rubidium tetracyanoplatinate in P21/c, monoclinic | HSE06 | computed smallest direct band-gap energy Eg,dir 4.69 eV | computed Eg (with SOC) 4.40 eV
W3B2 in Cmmm, orthorhombic | PBEsol | shear modulus 200 GPa | Young's modulus (Y) 505 GPa
Y3InSe6 in Cmc21, orthorhombic, (221)-oriented surface | r2SCAN+rVV10 | γ_surf 0.62 J/m^2
dysprosium oxide in Ia-3, cubic | GW (G0W0 from r2SCAN) (remark: 4f levels left out) | computed Eg 6.06 eV [experiment: band gap = 4.9 eV]
Os2Si in Pnma, orthorhombic | r2SCAN | net magnetization 0.00 μB per atom
MgMnBi in P21/m | r2SCAN | density 7.06 g/cm^3 | formation energy with respect to competing phases 74 meV/atom | cohesive energy (E_coh) 2.52 eV atom⁻¹ | DOS(EF) 0.45 per eV per atom
Bi2OSe2 in C2/m | r2SCAN+D4 | density 7.69 g/cm^3 | formation energy with respect to competing phases 50 meV/atom
double perovskite Sr2DyTaO6, neutral vacancy on the O sublattice, O-rich | r2SCAN | ΔEf 7.03 eV
InAlN2 in Pmc21, orthorhombic, substitutional Co impurity at the In site | the study of a defect in HSE06 (with r2SCAN's lattice and size correction) | depth of the defect donor level from the conduction band edge (HSE06 hybrid functional) 2.48 eV | defect acceptor charge transition level (CTL) relative to EV from the HSE06 hybrid functional 1.41 eV | min(ET − EV, EC − ET) for the deepest defect level in HSE06 1.11 eV
Sc3FeSi3 in C2/m | r2SCAN | density 3.86 g/cm^3 | formation energy with respect to competing phases 2 meV/atom | cohesive energy (E_coh) 5.16 eV atom⁻¹ | DOS(EF) 0.46 per eV per atom
CoTiO3 in R-3 | r2SCAN+U | shear modulus 77 GPa | Young's modulus (Y) 204 GPa
Y4SiS3 in I4/mmm, tetragonal, (100)-oriented surface | r2SCAN+rVV10 | work function 2.80 eV
YVO4 in I41/amd, (100) surface | the study of adsorption in HSE06 (starting from r2SCAN's structures) | energy of adsorption of OH from the Heyd–Scuseria–Ernzerhof (HSE06) functional 2.39 eV
Zn2SnGeN4 in Pmn21 | r2SCAN | average volume per atom 12.4 Å^3/atom
K5BaTaP4 in Cc, (010) surface | r2SCAN | γ_surf 0.28 J/m^2
Ba2CaO3 in P-3m1, trigonal, F at an interstitial site | the study of a defect (r2SCAN, against HSE06's band edges, with one trapped carrier's self-interaction removed) | ΔHf of the defect at EF = E_VBM + Eg/2 in its most favorable growth limit 1.52 eV | E_f(F_i) at EF = E_VBM + Eg/2 with μ_F at its elemental value -2.54 eV
Bi7O5F11 in C2, monoclinic | a learned potential, on slabs that it relaxed and DFT didn't | average surface energy of the equilibrium crystal shape from slabs relaxed with a machine-learned potential rather than DFT 0.53 J/m^2 | area fraction of the dominant facet family in the Wulff shape (MLIP-relaxed slabs, no DFT relaxation) 37 % | equilibrium morphology flatness from MLFF-optimised slabs without DFT re-optimisation 1.09 | equilibrium crystal shape (ECS) elongation from MLFF-relaxed slabs without DFT relaxation 1.509 | Wulff shape sphericity (MLIP-relaxed slabs, no DFT relaxation) 0.90
α-ZnP2 in P43212, start: r²SCAN | G0W0 from r2SCAN | lowest direct Eg^QP (G0W0 from r2SCAN) 2.39 eV | difference between the direct and fundamental band gaps (G0W0 from r2SCAN) 0.13 eV [experiment: smallest direct gap = 2.46 eV (optical spectra)]
Cu8MgBe15Ga8Te32 in P-4, tetragonal | HSEsol | average volume per atom 24.6 Å^3/atom
BiCu3Se4 in I-42m, tetragonal, neutral vacancy on the Se sublattice | r2SCAN | change in total cell magnetization due to one vacancy 0.00 μB
BaAgInSn2 in I4mm, (100) surface | r2SCAN+rVV10 | γ_surf 0.72 J/m^2
BaSn3O4 in P21/c, (100) surface, slab: large | the study of adsorption in HSE06 (starting from r2SCAN+rVV10's structures) | H adsorption energy (HSE06) 0.72 eV
α-platinum dioxide in P-3m1, trigonal, substitutional P impurity at the O site | the study of a defect (r2SCAN+rVV10, against HSE06's band edges) | ΔHf of the defect at EF = E_VBM + Eg/2 in its most favorable growth limit 7.70 eV
RaSr3Ti4O12 in I4mm, tetragonal | G0W0 from r2SCAN | computed G0W0 band gap 3.61 eV
Zr7Pd3 in P63mc, hexagonal | r2SCAN | net magnetization 0.00 μB per atom
LaNiO3 in R-3c, rhombohedral | r2SCAN | formation energy -2.49 eV atom⁻¹
KCuZnTe2 in I-4m2, tetragonal, neutral vacancy on the Zn sublattice | r2SCAN+rVV10 | change in total cell magnetization due to one vacancy 0.00 μB
Ga14AlVO24 in P1 | r2SCAN | shear modulus 79 GPa | Young's modulus (Y) 206 GPa
NiAs-type niobium monosulfide, (10-12)-oriented surface | r2SCAN | γ_surf 0.79 J/m^2
Zr3InN in Cmcm | LDA | density 7.58 g/cm^3 | formation energy with respect to competing phases -29 meV/atom | DOS(EF) 0.59 per eV per atom
Cu2SnBr6 in R-3 | r2SCAN+rVV10 | average volume per atom 26.7 Å^3/atom
K3Ni2O4 in Cmcm, orthorhombic, (10-1)-oriented surface | r2SCAN+U+rVV10 | γ_surf 0.46 J/m^2